Calculated properties

Calculations on ordered Ge0.25Si0.75 (P2/m) with optPBE-vdW yield a volume of 21.3 Å³ per atom. Calculations on KScSeTe (R3m) with optB88-vdW yield a volume of 29.1 Å³ per atom. With SevenNet-l3i5 (machine-learned potential), we obtain for Ni6SnSb (P-6m2) a volume of 12.9 Å³ per atom. Calculations on InPS3 (Immm) with vdW-DF3-opt2 yield a volume of 23.4 Å³ per atom. Calculations on Pt (Fm-3m) (+2% uniaxial strain along [001]) with PET-OMat-S (machine-learned potential) yield a volume of 15.7 Å³ per atom. Experiment gives unstrained Pt (Fm-3m) a volume of 15.09 Å³/atom (diffraction). Calculations on ordered AlP0.5Sb0.5 (P3m1) with hybrid DFT (HSE06) yield a volume of 24.6 Å³ per atom. Calculations on PbCd5Se6 (R3) with DFT (LDA) yield a volume of 28.9 Å³ per atom. Calculations on ZrZnGa2 (P4/mmm) (under 1.5 GPa pressure) with HSE12s+SOC yield a volume of 16.5 Å³ per atom.